Calculated properties

## BeCu2Br4 in I-42m
DFT-PBEsol results
elastic Debye temperature: 198.0 K

## Cs2Cd2F4BrCl in I4mm, lattice parameters set to Rb2Cd2F4BrCl values
r2SCAN+D4 results
static permittivity: 5.1

## PtMn in R-3m
DFT-r2SCAN results
remark: not the ground state; doubtful
density of states within about 0.2 eV of the Fermi level: 1.241 states/eV per atom
mean Fermi velocity: 3.383 10⁵ m/s

## CdBe4S2Se3 in Imm2, +1.5% uniaxial strain along [010]
DFT (LDA) results
energy relative to the unstrained cell: 1.361 meV/atom
uniaxial stress, positive in tension: 1.749 GPa

## Al3Ga2PAs4 in Imm2, at 2 GPa
TPSS results
theoretical smallest direct gap: 1.461 eV

## orthorhombic CuGeO3 in Pmma, +1% biaxial strain in the (001) plane, other dimensions held
rVV10 results
remark: not the ground state
net moment: 0.20 μB/atom

## ZrSi2C3 in Imm2, on the lattice of TiSi2C3
DFT-HSE06 results
remark: without LO-TO splitting
top optical phonon: 891 cm-1

## Ta2GaC MAX phase, ε_biax = +1.2% in the (0001) plane
MS-PBEl results
density of states within about 0.2 eV of the Fermi level: 0.391 states/eV per atom
energy relative to the unstrained cell: 3.893 meV/atom
mean in-plane stress, positive in tension: 3.682 GPa

## BaPbLu4O8 in Amm2
DFT-r2SCAN results
theoretical band gap: 3.15 eV

## Mg3ZnGe2O8 in R-3m
DFT-PBEsol results
volume: 10.2 Å³/atom

## δ-AuSn, ε_[0001] = -1%, uniaxial
rev-vdW-DF2 results
lowest optical phonon at the zone centre (negative if imaginary): 46.61 cm⁻¹

## SrLaPt2Zn2 in P-3m1
MACE-MPA-0 (machine-learned potential) results
lowest optical phonon at the zone centre (negative if imaginary): 52.61 cm⁻¹

## MgSnTe2 in P3m1
BEEF-vdW results
volume: 35.9 Å³/atom

## YNbSe4 in C2/c
DFT-r2SCAN results
shortest distance from Nb to its first shell of neighbours: 2.444 Å
longest distance from Nb to its first shell of neighbours: 2.721 Å

## BaAuZn2 in R-3m
DFT-PBEsol results
volume: 24.2 Å³/atom

## Ca2BN2Cl in R-3m
PBE0 results
theoretical smallest direct gap: 5.250 eV
expt.: Ca2BN2Cl (Pnma): band gap = 3.99 eV (powder, diffuse reflectance)